Computed values

Q: What does r²SCAN+rVV10 give for tetragonal Cs3TlCl4 [P4/mmm]?
A: The bulk modulus B0 is 23 GPa.

Q: What does r²SCAN+rVV10 give for rhombohedral Ba2Mg(BO3)2 [R-3m]?
A: The bulk modulus B0 is 105 GPa.

Task: estimate the DFT (r2SCAN) result for orthorhombic RbBa7Hf8N16 [Amm2].
Answer: bulk modulus B0 106 GPa

Q: What does DFT (r2SCAN) give for trigonal CaMg2B30C6N24 [P-3]?
A: The bulk modulus B0 is 120 GPa.

Q: What does DFT (r2SCAN) give for rhombohedral Gd6MoO12 [R-3]?
A: The bulk modulus B0 is 149 GPa.

Task: estimate the r²SCAN+rVV10 result for rhombohedral gallium(III) sulfide [R-3m].
Answer: bulk modulus B0 47 GPa
As measured, Ga2S3 (Cc) has a bulk modulus of 49 GPa (powder, high-pressure X-ray diffraction data of Lai et al.).

Q: What does r²SCAN+rVV10 give for Pb2CdS3 [Pnma]?
A: The bulk modulus B0 is 32 GPa.

Q: What does DFT (r2SCAN) give for monoclinic LiGeTaO5 [P21/c]?
A: The bulk modulus B0 is 116 GPa.

Task: estimate the r²SCAN+rVV10 result for monoclinic Sb4Se3S3 [P21/m].
Answer: bulk modulus B0 27 GPa

Task: estimate the r²SCAN+rVV10 result for monoclinic Cs2CaSnI6 [P21/c].
Answer: bulk modulus B0 18 GPa

Task: estimate the r²SCAN+rVV10 result for tetragonal HgZnSi2As4 [I-4].
Answer: bulk modulus B0 75 GPa

Q: What does r²SCAN+rVV10 give for hexagonal LiBeSb [P63mc]?
A: The bulk modulus B0 is 60 GPa.

Task: estimate the DFT (r2SCAN) result for orthorhombic AgPS [Pnma].
Answer: bulk modulus B0 61 GPa

Task: estimate the DFT (r2SCAN) result for trigonal Ac2O2S [P-3m1].
Answer: bulk modulus B0 94 GPa

Q: What does r²SCAN+rVV10 give for monoclinic W3SbSe5 [Cm]?
A: The bulk modulus B0 is 58 GPa.

Task: estimate the DFT (r2SCAN) result for rhombohedral Ta6Au7C4 [R3m].
Answer: bulk modulus B0 208 GPa

Q: What does DFT (r2SCAN) give for tetragonal Pt27Cu5 [P4/mmm]?
A: The bulk modulus B0 is 258 GPa.

Q: What does DFT (r2SCAN) give for tetragonal TbNiGe [I41md]?
A: The bulk modulus B0 is 112 GPa.

Task: estimate the DFT (r2SCAN) result for orthorhombic dimanganese phosphide [Pnma].
Answer: bulk modulus B0 187 GPa

Task: estimate the DFT (r2SCAN) result for tetragonal Ta5Ni13Pd2 [I4/m].
Answer: bulk modulus B0 241 GPa

Q: What does DFT (r2SCAN) give for tetragonal BaCu9Ge4 [I4/mcm]?
A: The bulk modulus B0 is 114 GPa.

Q: What does DFT (r2SCAN) give for FeCo4Al3 [P4/mmm]?
A: The bulk modulus B0 is 183 GPa.

Q: What does DFT (r2SCAN) give for monoclinic TaVMo2B4 [Pm]?
A: The bulk modulus B0 is 307 GPa.

Task: estimate the DFT (r2SCAN) result for cubic Sc6Os6Ga16Al [Fm-3m].
Answer: bulk modulus B0 124 GPa